hexagonal TiAl (P63/mmc, #194)
functional: MS-B86bl
volume: 16.8 Å³/atom

tetragonal Rb2SeCl4IBr (I4mm, #107), under biaxial strain of +1.2% in the (110) plane
functional: PBEsol+D3(BJ)
volume: 28.6 Å³/atom

monoclinic TlAlSSe (Pm, #6)
functional: HSE06+D3(BJ)
volume: 25.1 Å³/atom

α-NaAlO2 (R-3m)
functional: r²SCAN
volume: 9.4 Å³/atom

orthorhombic BaCa3BiTe2Br (Immm, #71)
functional: HSE
volume: 35.7 Å³/atom

Mg2La2Pd (I4/mmm), +3% biaxial strain in the (001) plane
functional: HSEsol
volume: 27.2 Å³/atom

rhombohedral Sn3CSi (R3m, #160)
functional: HSEsol
volume: 22.6 Å³/atom

CuAg2Al (I4/mmm)
functional: r²SCAN
volume: 15.1 Å³/atom

Na2Be2AsP (C2/m)
functional: LDA
volume: 17.0 Å³/atom

tetragonal YScIn2N4 (P4/mmm, #123)
functional: LDA
volume: 12.6 Å³/atom

CaSnTe2 (C2/m)
functional: HSE
volume: 32.4 Å³/atom

YRu2GeSi (I4mm), +2% biaxial strain in the (001) plane
functional: r²SCAN+SOC
volume: 17.5 Å³/atom

Sr2RuZnO6 (I4/m)
functional: HSE
volume: 12.2 Å³/atom

tetragonal Sr2ScO4 (I4/mmm, #139)
functional: HSE
volume: 15.0 Å³/atom

Mg3Zn4S5Se2 (R3m)
functional: HSEsol
volume: 21.4 Å³/atom

tetragonal SrRuO3 (I4/mcm, #140), under biaxial strain of -1% in the (110) plane
functional: r²SCAN
volume: 12.0 Å³/atom
experiment: unstrained SrRuO3 (Pnma): volume 12.08 Å³/atom (diffraction)